According to HSE06, K2HfWO6 (space group Fm-3m) has a mean atomic volume of 12.8 Å3/atom.

At the optB88-vdW level, BaPb₂SnTe₄ (space group P4/mmm) shows a mean atomic volume of 36.9 Å3/atom.

According to r2SCAN, TaNbV₃ (space group Cm) (P = 3 GPa) has a mean atomic volume of 15.0 Å3/atom.

According to PBEsol, CsK₂Bi (space group Immm) has a mean atomic volume of 41.1 Å3/atom.

According to optB88-vdW, RbBaBi (space group P63/mmc) has a mean atomic volume of 41.6 Å3/atom.

According to LDA, Zn₃SSe₂ (space group I4̄m2) has a mean atomic volume of 20.7 Å3/atom.

At the PBEsol level, ThCr2Si2-type SrCo₂Si₂ (+0.5% biaxial strain parallel to (001)) shows a mean atomic volume of 15.9 Å3/atom.

In experiments on AlTaO4 (C2/m), the volume is 11.73 Å³/atom (diffraction). According to r2SCAN, aluminum orthotantalate (space group P2/c) has a mean atomic volume of 10.0 Å3/atom.

According to PBEsol, Ba₂HgO₃ (space group R3̄m) has a mean atomic volume of 22.4 Å3/atom.

According to PBEsol, LaScS₂ (space group P4/mmm) has a mean atomic volume of 21.4 Å3/atom.

According to PET-OMat-S (machine-learned potential), MgZnO₂ (space group P4/mmm) has a mean atomic volume of 9.9 Å3/atom.

At the HSE06 level, Pb4SiGe3 (space group R3m) shows a mean atomic volume of 30.1 Å3/atom.

At the PBEsol level, HfZr2Al (space group P4/mmm) shows a mean atomic volume of 20.1 Å3/atom.

At the r2SCAN level, Rb4ClBr3 (space group Pm-3m) (-1.2% uniaxial strain along [110]) shows a mean atomic volume of 40.1 Å3/atom.

At the AM05 level, KAgMgS₂ (space group P2/c) shows a mean atomic volume of 25.5 Å3/atom.

At the r²SCAN+rVV10 level, SrCaSb (space group I4/mmm) (P = 4 GPa) shows a mean atomic volume of 31.1 Å3/atom.